Fe8OsAl6Si9 (P-1) by r2SCAN -> volume 12.3 Å³ per atom
Li2Pb2O5 (C2/m), spin polarization neglected by r2SCAN -> volume 13.1 Å³ per atom
MgAuGa (P-62m) by r2SCAN+rVV10 -> volume 17.4 Å³ per atom [experimental value: volume 17.62 Å³/atom (296 K, diffraction)]
BeAl2Ta2O9 (Cc) by r2SCAN -> volume 10.0 Å³ per atom
Y3InB (Pm-3m), spin polarization neglected by r2SCAN -> volume 25.8 Å³ per atom
NiBe2Al4 (Cmcm) by PBEsol -> volume 12.6 Å³ per atom
CaTiTeO6 (P312) by HSE06 -> volume 12.8 Å³ per atom
CaGa2O4 (Cmcm) by r2SCAN -> volume 10.4 Å³ per atom [experimental value: CaGa2O4 (P21/c): volume 13.29 Å³/atom (diffraction)]
MgSe2 (Pnnm) by r2SCAN+rVV10 -> volume 22.9 Å³ per atom
Ni6SiO8 (Fm-3m) by r2SCAN+U -> volume 9.5 Å³ per atom
Cu3CdFeGaTa2O12 (P-1) by r2SCAN+U -> volume 10.5 Å³ per atom
Mn6Sc2S9 (P-31m) by r2SCAN -> volume 18.5 Å³ per atom
KGaAs4 (Pnma) by r2SCAN -> volume 25.8 Å³ per atom
ZrPd6In (Fm-3m) by r2SCAN -> volume 16.0 Å³ per atom
Zr2TiCu3 (P6_3/mmc) by r2SCAN -> volume 16.0 Å³ per atom
GaVO4 (P2/c) by r2SCAN -> volume 14.8 Å³ per atom
SrSbO2Br (Cmcm) by r2SCAN -> volume 20.1 Å³ per atom
LiBeN (P63/mmc) by HSE06+D3 -> volume 7.1 Å³ per atom [experimental value: LiBeN (P21/c): volume 8.58 Å³/atom (diffraction)]
Ca2FePdH6 (P4/mmm) by r2SCAN -> volume 9.4 Å³ per atom
VMn3 (Immm) by r2SCAN -> volume 14.2 Å³ per atom
Li5AsO5 (C2/m) by r2SCAN -> volume 8.6 Å³ per atom
Ta5BiO (P4/mmm) by r2SCAN+rVV10 -> volume 17.2 Å³ per atom
FeOF (Pnma) by r2SCAN+U -> volume 11.4 Å³ per atom
wolframite-type ScNbO4 (P2/c) by HSE06 -> volume 11.6 Å³ per atom